DFT results

1. luzonite Ga0.75Al0.25As, (110) slab: r²SCAN+rVV10 electron affinity (semilocal DFT) 3.92 eV, semilocal IP 5.27 eV
2. MnGeO4 (Pbcn), (110) slab: r²SCAN+rVV10 electron affinity (semilocal DFT) 5.94 eV, semilocal IP 8.18 eV
3. RbNdMo2O8 (rubidium neodymium molybdenum oxide) (Pbcn), (010) slab: r²SCAN+rVV10 (remark: 4f levels left out) electron affinity (semilocal DFT) 1.86 eV, semilocal IP 5.90 eV
4. AuSeO3 (P-1), (010) slab: r²SCAN+rVV10 electron affinity (semilocal DFT) 4.93 eV, semilocal IP 6.20 eV
5. Zn4BeS5 (zinc beryllium sulfide) (I-4m2), (1110) slab: r²SCAN+rVV10 electron affinity (semilocal DFT) 3.21 eV, semilocal IP 6.31 eV
6. Ti13W2O32 (titanium tungsten oxide) (C2), (001) slab: r²SCAN+rVV10 (remark: a learned potential puts a cut that couldn't be used 0.19 J/m² lower) electron affinity (semilocal DFT) 4.55 eV, semilocal IP 7.41 eV
7. GaCl3 (gallium chloride) (P21/c), (100) slab: r²SCAN+rVV10 (remark: about 0.5 eV more on a face of like energy) electron affinity (semilocal DFT) 3.48 eV, semilocal IP 7.90 eV
8. SmBr3 (samarium bromide) (Cmcm), (010) slab: r²SCAN+rVV10 (remark: 4f levels left out) electron affinity (semilocal DFT) 4.03 eV, semilocal IP 7.06 eV
9. PbSn9O20 (Cmmm), (100) surface: r²SCAN+rVV10 electron affinity (semilocal DFT) 6.74 eV, semilocal IP 8.08 eV
10. Cs2PtTe2S (P21/m), (001) surface: r²SCAN+rVV10 electron affinity (semilocal DFT) 2.23 eV, semilocal IP 2.93 eV
11. Cs2GaAlTe4 (cesium gallium aluminum telluride) (C2/c), (001) slab: r²SCAN+rVV10 electron affinity (semilocal DFT) 2.52 eV, semilocal IP 4.45 eV
12. Ac2GaN3 (actinium gallium nitride) (P21/c), (100) slab: r²SCAN+rVV10 (remark: about 1.4 eV more on a face of like energy) electron affinity (semilocal DFT) 0.43 eV, semilocal IP 2.30 eV
13. ordered Hg0.125Cd0.875Te (F-43m), (110) slab: r²SCAN+rVV10 electron affinity (semilocal DFT) 4.47 eV, semilocal IP 5.42 eV
14. ordered In0.125Ga0.875N (Cm), (001) slab: r²SCAN+rVV10 (remark: from the mean of two faces 0.7 eV apart) electron affinity (semilocal DFT) 3.89 eV, semilocal IP 5.74 eV
15. zincblende GaP, (110) slab: r²SCAN+rVV10 electron affinity (semilocal DFT) 3.74 eV, semilocal IP 5.52 eV [measured: electron affinity = 3.45 eV (single crystal, (110) face, cleaved surface, approximate preliminary value, photoemission), ionisation energy = 6.01 eV ((110) face)]
16. BiV3O9 (bismuth vanadium oxide) (C2221), (010) slab: r²SCAN+rVV10 (remark: about 0.5 eV less on a face of like energy; a learned potential puts a cut that couldn't be used 0.06 J/m² lower) electron affinity (semilocal DFT) 6.23 eV, semilocal IP 9.09 eV